{"formula": "Mo2Ru3Al2Rh", "sg": "#38", "xc": "r²SCAN+SOC", "volume [A^3/atom]": 14}
{"formula": "Ag2ZnSiS2Se2", "sg": "#42", "xc": "HSE06 hybrid DFT", "volume [A^3/atom]": 23}
{"formula": "TaCo", "sg": "Cmcm", "xc": "r²SCAN+rVV10", "volume [A^3/atom]": 14}
{"formula": "Al4PAs3", "sg": "#160", "case": "at 2 GPa", "xc": "PET-OMAD-S (machine-learned potential)", "volume [A^3/atom]": 22}
{"formula": "Heusler ScCu2In", "sg": "Fm-3m", "case": "+1% biaxial strain in the (001) plane", "experimental value": "unstrained ScCu2In (Fm-3m): volume = 16.09 Å³/atom (diffraction)", "xc": "DFT (PBEsol)", "volume [A^3/atom]": 16}
{"formula": "CsRbH2S2", "sg": "#6", "xc": "r²SCAN+SOC", "volume [A^3/atom]": 29}
{"formula": "In2S3", "sg": "#167", "experimental value": "volume = 21.83 Å³/atom (diffraction)", "xc": "HSE06 hybrid DFT", "volume [A^3/atom]": 22}
{"formula": "BaAgBi", "sg": "#187", "experimental value": "BaAgBi (P63/mmc): volume = 32.39 Å³/atom (diffraction)", "xc": "MS-PBEl", "volume [A^3/atom]": 34}
{"formula": "LaGaSe2", "sg": "#4", "case": "at 4 GPa", "xc": "DFT (PBEsol)", "volume [A^3/atom]": 23}
{"formula": "Zr4GaC2P", "sg": "#187", "xc": "r2SCAN meta-GGA", "volume [A^3/atom]": 16}
{"formula": "AuInS2", "sg": "#166", "xc": "DFT-LDA", "volume [A^3/atom]": 23}
{"formula": "BaZnS2O8", "sg": "#148", "xc": "r²SCAN+D4", "volume [A^3/atom]": 12}
{"formula": "YScIn2N4", "sg": "#99", "case": "-2% biaxial strain in the (001) plane", "xc": "r2SCAN meta-GGA", "volume [A^3/atom]": 13}
{"formula": "L21 MnCo2Si", "experimental value": "volume = 11.09 Å³/atom (diffraction)", "xc": "PET-OMat-S (machine-learned potential)", "volume [A^3/atom]": 11}
{"formula": "ZnAl2B6", "sg": "#191", "xc": "TM", "volume [A^3/atom]": 8}
{"formula": "SrFe2PAs", "sg": "#107", "xc": "r2SCAN meta-GGA", "volume [A^3/atom]": 17}
{"formula": "CuGe2P3", "sg": "#44", "xc": "PET-OMAD-S (machine-learned potential)", "volume [A^3/atom]": 19}
{"formula": "Ni8Sn", "sg": "#139", "xc": "PET-OMat-S (machine-learned potential)", "volume [A^3/atom]": 12}
{"formula": "HfTiB4", "sg": "P6/mmm", "case": "1 + 1 superlattice", "xc": "TPSS", "volume [A^3/atom]": 9}
{"formula": "Al3BSbAs3", "sg": "Amm2", "xc": "r2SCAN meta-GGA", "volume [A^3/atom]": 22}
{"formula": "monoclinic In2Ge2O7", "case": "+0.5% biaxial strain in the (001) plane", "experimental value": "unstrained In2Ge2O7 (C2/m): volume = 12.54 Å³/atom (diffraction)", "xc": "GAM", "volume [A^3/atom]": 14}
{"formula": "Hf2Au2CuZnAl2", "sg": "P-4m2", "xc": "r2SCAN meta-GGA", "volume [A^3/atom]": 17}
{"formula": "In3Ga2AsSb4", "sg": "#160", "case": "-0.75% uniaxial strain along [0001]", "xc": "DFT-LDA", "volume [A^3/atom]": 30}
{"formula": "PdSn2", "sg": "#225", "experimental value": "PdSn2 (I41/acd): volume = 21.37 Å³/atom (diffraction)", "xc": "DFT-LDA", "volume [A^3/atom]": 22}
{"formula": "cubic perovskite SrSiO3", "case": "at 5 GPa", "experimental value": "SrSiO3 (C2/c) at ambient pressure: volume = 14.92 Å³/atom (293 K, diffraction)", "xc": "AFQMC", "volume [A^3/atom]": 10}
{"formula": "LuYBi2", "sg": "#12", "xc": "DFT (PBEsol)", "volume [A^3/atom]": 30}
{"formula": "CaSbO2Cl", "sg": "P21/m", "xc": "DFT (PBEsol)", "volume [A^3/atom]": 19}
{"formula": "Cs2NaTa3O9", "sg": "#164", "xc": "HISS+SOC", "volume [A^3/atom]": 13}
{"formula": "CsKNa2C4", "sg": "#25", "xc": "DFT-LDA", "volume [A^3/atom]": 20}
{"formula": "HfSn2S6", "sg": "#148", "case": "at 2 GPa", "xc": "rVV10", "volume [A^3/atom]": 22}
{"formula": "FeB-type TiSi", "sg": "Pnma", "xc": "DFT (PBEsol)", "volume [A^3/atom]": 15}
{"formula": "HfZrIn", "sg": "#129", "case": "-2.4% biaxial strain in the (110) plane", "xc": "r2SCAN meta-GGA", "volume [A^3/atom]": 22}